{"compound": "BaGa2", "space_group": "P4/nmm", "system": "Cd incorporated on the Ga sublattice (Cd_{Ga}) (site 2 of 2), 1 in every 16 substituted", "method": "r²SCAN+D3(BJ)-ATM+SOC", "average DOS within approximately ±0.4 eV of the Fermi level [states/eV per atom]": 0.311}
{"compound": "PtPdSi2", "space_group": "Pmn2_1", "system": "(100) surface plane, 3.6 Å thin film", "method": "PBE", "average DOS within approximately ±0.4 eV of the Fermi level [states/eV per atom]": 0.567}
{"compound": "CuPt-ordered Ga2AsSb", "space_group": "R3m", "system": "neutral As vacancy defect (Vac_{As}), periodic cell with 28 atoms", "method": "PBE", "average DOS within approximately ±0.4 eV of the Fermi level [states/eV per atom]": 0.254}
{"compound": "NbWSe4", "space_group": "P-6m2", "system": "neutral Se vacancy (next to 3 W), 24-atom cell", "method": "GFN1-xTB (tight binding)", "average DOS within approximately ±0.4 eV of the Fermi level [states/eV per atom]": 0.584}
{"compound": "CuAu-type NaBi", "system": "Ge incorporated on the Bi sublattice (Ge_{Bi}), 25% Ge doping", "method": "LDA", "average DOS within approximately ±0.4 eV of the Fermi level [states/eV per atom]": 0.345}
{"compound": "W", "method": "r2SCAN", "average DOS within approximately ±0.4 eV of the Fermi level [states/eV per atom]": 0.428, "Drude ħω_p (rms average over x, y and z) [eV]": 7.663, "ρ_0λ averaged over transport directions [10⁻¹⁶ Ω m²]": 8.660, "measured": "plasma energy 6.2 eV (295 K, Drude fit); W (Im-3m): product of resistivity and mean free path 10.1 10⁻¹⁶ Ω m² (film, by Fuchs' model, Fuchs-Sondheimer fit of resistivity against thickness)"}
{"compound": "MgMn", "space_group": "Pm-3m", "method": "optB88-vdW", "average DOS within approximately ±0.4 eV of the Fermi level [states/eV per atom]": 0.964, "maximum site-projected spin moment [Bohr magnetons]": 3.555}
{"compound": "ScTaFe2", "space_group": "Fm-3m", "method": "PBEsol", "remark": "doubtful: the average over energy may be far from the value at the Fermi level itself, and can even change the other way", "average DOS within approximately ±0.4 eV of the Fermi level [states/eV per atom]": 0.449}
{"compound": "TaMoSe4", "space_group": "P-6m2", "system": "P incorporated on the Se sublattice (P_{Se}) (next to 3 Mo), 1 in every 16 substituted", "method": "r²SCAN+rVV10", "remark": "doubtful", "average DOS within approximately ±0.4 eV of the Fermi level [states/eV per atom]": 0.406}
{"compound": "TaMoN2", "space_group": "P-6m2", "system": "Ti incorporated on the Ta sublattice (Ti_{Ta}), 1 in every 9 substituted", "method": "PBEsol", "average DOS within approximately ±0.4 eV of the Fermi level [states/eV per atom]": 0.399}
{"compound": "WN", "space_group": "P6_3mc", "system": "(10-10) surface plane, 10.0 Å thin film", "method": "AM05", "remark": "doubtful: the cells may differ in a second way, such as a distortion that only some of them made, so their differences needn't come from the stated change", "average DOS within approximately ±0.4 eV of the Fermi level [states/eV per atom]": 0.602}
{"compound": "hexagonal VB2", "system": "P incorporated on the B sublattice (P_{B}), 1 in every 16 substituted", "method": "PBE", "average DOS within approximately ±0.4 eV of the Fermi level [states/eV per atom]": 0.450}